Simulation summary

At the rev-vdW-DF2 level, 2H-tungsten ditelluride shows a volume of 26.6 Å³ per atom. According to PET-OMat-S (machine-learned potential), RuNiAl2 (P4/mmm, no. 123) (biaxial ε_∥ = -3%, (001) plane) has a volume of 12.4 Å³ per atom. At the SevenNet-l3i5+D3(BJ) (machine-learned potential) level, α-quartz-type carbon dioxide (pressurized to 5 GPa) shows a volume of 7.3 Å³ per atom. In the lab, CO2 (Pa-3) at ambient pressure shows a volume of 14.82 Å³/atom (150 K, diffraction). At the PET-OMat-S (machine-learned potential) level, Pd3IrPt2Ge3 (Pm, no. 6) (biaxial ε_∥ = -3%, (010) plane) shows a volume of 15.4 Å³ per atom.